First-principles data

crystal & space group & case & theory & remark & result & measured \\
\hline
cubic perovskite KMgF$_{3}$ & - & - & HSE06 & - & calculated lowest direct bandgap 9.960 eV & - \\
CFN & #107 & - & DSH & - & calculated lowest direct bandgap 11.34 eV & - \\
monoclinic ZrO2 & P21/c & +1.5% shear strain between [010] and [100] & HSE06 & - & calculated lowest direct bandgap 5.342 eV; strain-induced change in total energy 1.088 meV per atom; shear component of the stress tensor 1.975 GPa & unstrained ZrO2 (monoclinic, P21/c): smallest direct gap = 5.3 eV (electron energy loss spectroscopy) \\
RbBiCl$_{6}$ & #166 & at the lattice parameters of CsBiCl$_{6}$ & GW (G0W0@HSE06) & - & calculated lowest direct bandgap 3.676 eV & - \\
CuAlF$_{4}$ & #215 & at 2 gigapascals & B3LYP & - & calculated lowest direct bandgap 2.665 eV & - \\
PbSnMgSe$_{3}$ & #44 & - & evGW0@r²SCAN & - & calculated lowest direct bandgap 1.351 eV & - \\
LaCdPO & R-3m & - & LDA (VWN) & - & calculated lowest direct bandgap 1.202 eV & - \\
TlC$_{4}$O$_{2}$F$_{2}$ & #2 & uniaxially strained by -0.75% along [010] & HSE06 & doubtful: it relaxed to a cell whose proportions differ from the given one's by over 8% & calculated lowest direct bandgap 4.539 eV; strain-induced change in total energy 0.101 meV per atom; uniaxial stress (+ tensile, − compressive) -0.066 GPa & - \\
InAl4PSb4 & I-4 & at 0.5 GPa & HSE06 & - & calculated lowest direct bandgap 2.090 eV & - \\
Cd2Sn2SiO8 & C2/m & - & r2SCAN & - & calculated lowest direct bandgap 1.587 eV & - \\
Pb$_{2}$Cd$_{4}$Se$_{3}$Te$_{3}$ & #8 & - & CAM-B3LYP & - & calculated lowest direct bandgap 4.067 eV & - \\
Aurivillius-phase BaBi$_{2}$Nb$_{2}$O$_{9}$ & - & - & DD-RSH-CAM & - & calculated lowest direct bandgap 3.977 eV; median of the optical transition energies 8.517 eV & - \\
GeC & R3m & - & GAM & - & calculated lowest direct bandgap 3.386 eV & - \\
Ge$_{4}$SeTe$_{3}$ & #8 & ε$_{biax}$ = -2.4% in the (001) plane & HSE12 & - & calculated lowest direct bandgap 1.014 eV & - \\
wolframite-type MgMoO$_{4}$ & #13 & - & HSE06 & - & calculated lowest direct bandgap 3.923 eV; median of the optical transition energies 7.669 eV & MgMoO4 (C2/m): band gap = 4.97 eV (single crystal, optical absorption edge) \\
CTe$_{2}$ & #60 & - & rev-vdW-DF2 & - & calculated lowest direct bandgap 0.725 eV & - \\
AlB$_{3}$P$_{3}$As & #8 & - & PBEsol & - & calculated lowest direct bandgap 0.736 eV & - \\
Al$_{3}$InP$_{4}$S$_{12}$Se$_{4}$ & #1 & - & LAK & - & calculated lowest direct bandgap 2.809 eV & - \\
Ba$_{3}$Hf$_{2}$S$_{7}$ & #139 & +2.4% [110]/[001] shear strain & HSE06 & - & calculated lowest direct bandgap 1.749 eV; strain-induced change in total energy 1.269 meV per atom; shear component of the stress tensor 0.647 GPa & - \\
GaAl$_{2}$Se$_{3}$ & #12 & - & r²SCANh & - & calculated lowest direct bandgap 2.815 eV & - \\
Pb$_{2}$SeTe & #31 & - & r²SCAN+rVV10 & - & calculated lowest direct bandgap 0.722 eV & PbSe0.5Te0.5 (alloy, Fm-3m): band gap = 0.3 eV (300 K, optical gap) \\
NaInHfF$_{6}$ & #149 & - & WC & - & calculated lowest direct bandgap 4.299 eV & - \\
Ag$_{2}$ZnSiS$_{4}$ & #7 & at 1.5 gigapascals & PBEsol & - & calculated lowest direct bandgap 1.821 eV & Ag2ZnSiS4 (Pc) at ambient pressure: optical gap = 3.28 eV (at an unstated temperature, by diffuse reflectance spectroscopy) \\
GaAl$_{2}$P$_{3}$ & #156 & +1.6% [0001] uniaxial strain, lateral dimensions fixed & HSE06 & - & calculated lowest direct bandgap 2.907 eV & - \\